Calculated properties

Calculations on wolframite-type TaGaO$_{4}$ (+2.4% (001) biaxial strain) with B3LYP (remark: without LO-TO splitting) yield a highest phonon wavenumber at q = 0 (without LO–TO splitting) of 805 cm⁻¹.
With r²SCAN+rVV10, we obtain for Ti$_{3}$S$_{2}$Se$_{3}$Te (P3m1, trigonal) (remark: without LO-TO splitting) a highest phonon wavenumber at q = 0 (without LO–TO splitting) of 357 cm⁻¹.
With r²SCAN+D3(BJ), we obtain for HfLi$_{2}$Cl$_{6}$ (R$\bar{3}$, rhombohedral) (uniaxially strained by -3% along [11$\bar{2}$0], zero transverse strain) (remark: without LO-TO splitting) a highest phonon wavenumber at q = 0 (without LO–TO splitting) of 345 cm⁻¹.
With DFT-LDA, we obtain for α-PbO$_{2}$ (remark: doubtful: it relaxed to a cell whose proportions differ from the given one's by over 8%) an average volume per atom of 13.1 Å³ per atom. In experiments on it, the volume is 13.49 Å³/atom (diffraction).